DFT results

tetragonal SnGeO4 in P-421m, tetragonal | SevenNet-l3i5 (machine-learned potential) | volume: 11 Å³/atom
monoclinic Cs6ZnSnSe6 in Cm, monoclinic | DFT (PBE) | volume: 42 Å³/atom
rhombohedral Ba2HgAl2O6 in R-3m, rhombohedral | DFT (PBEsol) | volume: 16 Å³/atom
tetragonal SrCaMoO4 in I4mm, tetragonal, on the lattice of SrCaRuO4 | DFT (PBE) | mean distance to the nearest neighbour: 2.083 Å | mean distance from the Mo site to its 6 nearest neighbours: 1.986 Å
rhombohedral gallium mononitride in R-3m, rhombohedral | PBE0@PBE | calculated band gap: 2.4 eV; vs observed: GaN (hexagonal, P63mc): band gap 3.4 eV
orthorhombic Fe2CoCu in Pmmm, orthorhombic | DFT (PBEsol) | lattice constant a: 2.489 Å | lattice constant b: 3.551 Å | lattice constant c: 4.965 Å | density: 8.860 g/cm³ | mean distance to the nearest neighbour: 2.438 Å
tetragonal ZnSnO2 in P4mm, tetragonal | DFT (LDA) | mean electron mass: 0.48 m_e
Al4PAs2Sb in Pmm2, +3% biaxial strain in the (001) plane | HSE06@PBE | calculated band gap: 1.4 eV
Pb2Ti2N3F3 in Pmmm | DFT (PBE) (remark: without LO-TO splitting) | top optical phonon: 771 cm-1
trigonal Al2PAs in P3m1, trigonal, at 0.5 GPa | DFT (LDA) | volume: 21 Å³/atom
cubic Ba2SnTiO6 in Fm-3m, cubic | SevenNet-0 (machine-learned potential) | energy of formation: -2.7 eV/atom
Hf3Ni2Si3 in Cmcm | DFT (LDA) | calculated band gap: 0.0 eV
orthorhombic InGaAs2 in Aem2, orthorhombic, -1% uniaxial strain along [001] | DFT (r2SCAN) | volume: 25 Å³/atom
IrOS in Cmmm | MACE-MPA-0 (machine-learned potential) | energy of formation: -0.4 eV/atom
Bi2O2Se in I4/mmm, at 3 GPa | DFT (PBE) | hole mass (harmonic mean over directions): 0.490 m_e; vs observed: Bi2O2Se (I4/mmm) at ambient pressure: hole mass 0.3 m_e (single crystal, transverse, ARPES)
CaMn2Sb2 in P-3m1 | DFT (LDA) | largest spin moment on one atom: 3.750 μB; vs observed: ordered moment 3.38 μB (for Mn, by neutron diffraction, on a powder, where another study found 2.8 μB)
tetragonal Pt2CoNi in I-4m2, tetragonal | PET-OMat-S (machine-learned potential) | shear modulus (Hill average): 78.31 GPa | Young's modulus (Hill average): 206.0 GPa | elastic constant C11: 244.1 GPa | elastic constant C12: 157.5 GPa | elastic constant C13: 149.0 GPa | elastic constant C33: 276.2 GPa
orthorhombic MgCd2ZnO4 in Amm2, orthorhombic | DFT (PBEsol) | lattice constant a: 3.374 Å | lattice constant b: 6.730 Å | lattice constant c: 9.802 Å | density: 5.649 g/cm³ | mean distance to the nearest neighbour: 2.034 Å
Si2GeO6 in C2, -1.6% biaxial strain in the (010) plane | DFT (PBE) | energy relative to the unstrained cell: 2.283 meV/atom | mean in-plane stress, positive in tension: -1.707 GPa
half-Heusler ScAuSn in F-43m | DFT (r2SCAN) | volume: 23 Å³/atom; vs observed: volume 22.04 Å³/atom (diffraction)
orthorhombic NaLiFe2F6 in Amm2, orthorhombic, spins alternating (100) planes | vdW-DF-cx | net moment: 0.0 μB/atom
orthorhombic AuAlTeSe in Pmm2, orthorhombic, at 4 GPa | PBE+D3(BJ) | longest distance from Te to its first shell of neighbours: 2.765 Å | change in volume: -8.308 %
rhombohedral Li2TaNbO6 in R-3, rhombohedral, at 2 GPa | HSE06@PBE | calculated band gap: 4.8 eV
VW3Ge2Si6 in Cm, -2% biaxial strain in the (100) plane | PET-OMat-S (machine-learned potential) | energy relative to the unstrained cell: 14.99 meV/atom | mean in-plane stress, positive in tension: -8.941 GPa
laitakarite (Bi4Se3), +1.6% biaxial strain in the (0001) plane | optB88-vdW | volume: 32 Å³/atom; vs observed: unstrained Bi4Se3 (R-3m): volume 30.08 Å³/atom (diffraction)
trigonal lanthanum yttriate in P3m1, trigonal | MACE-MPA-0 (machine-learned potential) | elastic constant C11: 186.0 GPa | elastic constant C12: 132.7 GPa | elastic constant C13: 80.81 GPa | elastic constant C33: 138.8 GPa | elastic constant C44: 62.37 GPa
orthorhombic SnHgSeTe in Pmm2, orthorhombic, +3% uniaxial strain along [010] | PBE+D3(BJ) | density of states within about 0.2 eV of the Fermi level: 0.253 states/eV per atom | mean Fermi velocity: 7.253 10⁵ m/s | energy relative to the unstrained cell: 6.012 meV/atom | uniaxial stress, positive in tension: 2.336 GPa
orthorhombic TiVSi4 in Amm2, orthorhombic | SevenNet-l3i5 (machine-learned potential) | volume: 14 Å³/atom
cubic Ti6IrCu in Pm-3, cubic | DFT (PBEsol) | density of states within about 0.2 eV of the Fermi level: 1.351 states/eV per atom
monoclinic HfPtS4 in P2/m, monoclinic | PBE+D3(BJ) | volume: 20 Å³/atom
D022 NbPd3 in I4/mmm, tetragonal, +2.4% biaxial strain in the (100) plane | DFT (r2SCAN) | lattice constant c: 8.222 Å | density: 11.00 g/cm³ | mean distance to the nearest neighbour: 2.754 Å | shortest distance from Pd to its first shell of neighbours: 2.754 Å | longest distance from Pd to its first shell of neighbours: 2.882 Å | strain normal to the (100) plane: -3.033 %; vs observed: unstrained NbPd3 (D022, I4/mmm): a = 3.895, c = 7.913 Å
trigonal VPt2Se6 in P-3m1, trigonal, on the lattice of TaPt2Se6 | rev-vdW-DF2 | mean distance to the nearest neighbour: 2.531 Å | mean distance from the V site to its 6 nearest neighbours: 2.555 Å